Simulation summary

Q: What does DFT-r2SCAN give for the cesium bismuth selenide CsBiSe₂ in R3̄m?
A: The electron effective mass m* is 0.20 m_e.

Q: What does PBEsol+U give for ordered Mg₀.₅Zn₀.₅O in P6̄m2 (biaxial ε∥ = -3%, (0001) plane)?
A: The electron effective mass m* is 0.29 m_e.

Q: What does rev-vdW-DF2 give for tetragonal magnesium hydride?
A: The average volume per atom is 10.4 Å³ per atom.
As measured, it has a volume of 10.27 Å³/atom (diffraction).

Q: What does DFT (LDA) give for calcium chloride in Fm3̄m?
A: The reciprocal of the direction-averaged inverse hole effective mass is 0.838 m_e, the GH is 17.20 GPa, the isotropic Young's modulus in the Voigt–Reuss–Hill (VRH) scheme is 46.31 GPa, the C11 is 106.1 GPa and the C12 is 22.01 GPa.

Q: What does AM05 give for GaBP₂ in P4̄m2?
A: The E_f is -0.20 eV per atom.

Task: estimate the RPBE+D3 result for CsAu in Pm-3m (+2.4% biaxial strain in the (110) plane, other dimensions held) (remark: doubtful).
Answer: electron effective mass m* 0.33 m_e

Q: What does DFT-PBE give for niobium?
A: The D(E) averaged from about 0.2 eV below to about 0.2 eV above EF is 1.473 states/eV per atom and the mean Fermi velocity ⟨vF⟩ is 5.753 10⁵ m/s.

Task: estimate the DFT (LDA) result for CuAu-ordered GaAlAs2 in P-4m2 (-1.2% uniaxial strain along [001]).
Answer: computed E_gap 0.89 eV